First-principles data

Crystal  Symmetry  Case  Functional  Result  measured
Cu3VSe4  P-43m  -  PBEsol  lattice parameter a 5.516 Å; ρ 5.515 g/cm³; mean distance to the closest neighbouring atom 2.360 Å; average bond length from Se to its 4 closest atoms 2.369 Å  a = 5.564 Å (X-ray diffraction)
ReFe3  P6_3/mmc  substitutional molybdenum on the rhenium site, 1-in-6 replacement  PBE  lattice parameter a 5.087 Å; lattice constant c 4.056 Å; mean distance between the dopant and its 12 nearest neighbours 2.546 Å; relative change in volume per atom 0.335 %  -